Simulation summary

Compound, Space group, Case, Theory, Remark, net magnetization [μB per atom], observed
YCo2P2, I4/mmm, -2.4% biaxial strain in the (100) plane, AM05, -, 0.24, -
SnNi5, Cmmm, -, r²SCAN, -, 0.33, -
VZrAs2, P63mc, using the ZrTiAs2 cell parameters, HSE06, -, 0.63, -
Fe5Ga, C2/m, +1.6% uniaxial strain along [010], GGA-PBEsol, -, 1.83, -
Sn8RuMn3, P422, -, r²SCAN, -, 0.81, -
Ba2SrRuO6, I4/m, "-1.5% biaxial strain in the (001) plane, other dimensions held", r²SCAN, not the ground state, 0.20, -
Ni3Pt, R-3m, -, r²SCAN, -, 0.72, Ni0.75Pt0.25 (alloy): saturation moment per atom = 0.44 μB
W3CrSb8, P422, -, PBEsol+SOC, not the ground state, 0.22, -
Fe3Ga, Immm, +1% uniaxial strain along [010], HSE06, -, 2.17, -
RhVSb, F-43m, at 7.5 GPa, HSE06, -, 0.37, -
Ni2PtRuGe2, P4mm, -, r²SCAN, -, 0.20, -
IrAgNiCo, Pmm2, -1% [010] uniaxial strain, r²SCAN, -, 0.92, -
CrNb3C4, Pm-3m, "ε_biax = +2% in the (001) plane, all other strains zero", MS1, -, 0.29, -
WVO5, Amm2, -, HISS, -, 0.14, -
VO2, P63/mmc, -, rVV10, -, 0.23, -
VTaGe, P-62m, -, HSE12s, -, 0.46, -
GaOsCl6, R-3m, -, GGA-PBEsol, not the ground state, 0.00, -
CoNi, Pm-3m, -, r2SCAN+rVV10, -, 1.33, "CoNi (alloy, Fm-3m): saturation moment per atom = 1.235 μB (magnetic induction)"
IrNi5, Cmmm, -2.25% biaxial strain in the (010) plane, r2SCAN+rVV10, -, 0.77, -
Pt5Mn, Cmmm, "(010) biaxial strain, ε = +2%", LDA, -, 0.73, -
MnGaGe, P4/nmm, -2.4% biaxial strain in the (100) plane, GGA-PBEsol, -, 0.53, "unstrained MnGaGe (Cu2Sb type, P4/nmm): saturation moment per atom = 0.553 μB"
Mn2NbSc, P4/mmm, -, r²SCAN, -, 1.16, -
Eu2O2Se, P-3m1, -2% [11-20] uniaxial strain, HSE06, -, 2.40, -
Co2AlSi, Fm-3m, "+1.6% biaxial strain in the (110) plane, other dimensions held", LDA, -, 0.24, -